First-principles data

| formula | space group | case | method | remark | result | measured |
|---|---|---|---|---|---|---|
| M'-lutetium tantalate(010) | - | film thickness 10.8 Å | DFT (PBEsol) | - | theoretical VBM–CBM gap 4.06 eV | - |
| RuPt | P4/mmm | Pd substituting for Pt, under -1.6% of biaxial strain in the (001) plane, 6.25% Pd | DFT (PBEsol) | doubtful: the k-mesh, or the interpolation on it, may be too coarse | lattice parameter c 3.930 Å; average distance from the dopant site to its 12 nearest neighbors 2.699 Å; atomic volume change ΔΩ/Ω$_{0}$ -0.154 % | - |
| PtNiGeSi(110) | P4mm | film thickness 9.4 Å | DFT (PBEsol) | - | mean density of states in a window of roughly ±0.2 eV centred on E$_{F}$ 0.245 states/eV per atom | - |
| TiMoN$_{2}$(10$\bar{1}$0) | P$\bar{3}$m1 | film thickness 4.9 Å | DFT (PBEsol) | - | γ$_{surf}$ 2.13 J/m2 | - |
| Sc2TiSiO7 | Cm | - | RPBE | - | theoretical smallest direct gap 4.063 eV | - |
| silicon diselenide (SiSe$_{2}$) | C2/c | - | PET-OMat-S+D3(BJ) (machine-learned potential) | - | volume per atom 27.1 Å^3/atom | SiSe2 (Ibam): volume = 28.25 Å³/atom (diffraction) |
| Hf$_{2}$Ti$_{2}$NbN$_{5}$(010) | Imm2 | film thickness 6.6 Å | SevenNet-0 (machine-learned potential) | - | γ$_{surf}$ 1.28 J/m2 | - |
| GeSi$_{2}$ | Pm | neutral missing Si atom (v$_{Si}$) (site 6 of 8), Si-rich case, periodic cell with 24 atoms | DFT (LDA) | doubtful: it includes the strain energy of another functional's geometry | E$_{form}$ 2.71 eV | - |
| Ba$_{2}$Sn$_{5}$Ge | Amm2 | - | DFT (PBE) | doubtful: it includes the strain energy of another functional's geometry | ΔH$_{mix}$ relative to BaSn$_{3}$ (P63/mmc) and BaGe$_{3}$ (P63/mmc) 19.75 meV/atom | - |
| Ga$_{2}$AsSb | P3m1 | neutral As interstitial (As$_{i}$), supercell size: 36 atoms | DFT (LDA) | doubtful | net magnetic moment of the simulation cell (spin only) 0.001 μ_B; maximum spin magnetic moment on a single atom 0.000 μ_B | - |
| B20 manganese monosilicide(001) | P2$_{1}$3 | film thickness 6.8 Å | DFT (PBEsol) | doubtful: it includes the strain energy of another functional's geometry | γ$_{surf}$ 2.44 J/m2 | - |
| Co$_{2}$Ni$_{3}$ | Immm | - | PET-OMat-S (machine-learned potential) | - | formation enthalpy 0.00 eV/atom | - |
| rutile WO2 | P42/mnm | (100) surface, 7.4 Å film | DFT (PBEsol) | - | γ$_{surf}$ 1.89 J/m2 | - |
| SrCu$_{2}$Sb$_{2}$ | P4/nmm | - | WC | - | mean density of states in a window of roughly ±0.2 eV centred on E$_{F}$ 0.315 states/eV per atom | - |
| Ga$_{3}$As$_{2}$Sb(010) | Imm2 | film thickness 18.5 Å | DFT (PBEsol) | - | ionization energy 4.59 eV | - |
| WSeTe | P-3m1 | sheet, 1 layer | HSE06@PBE | - | theoretical smallest direct gap 1.827 eV | - |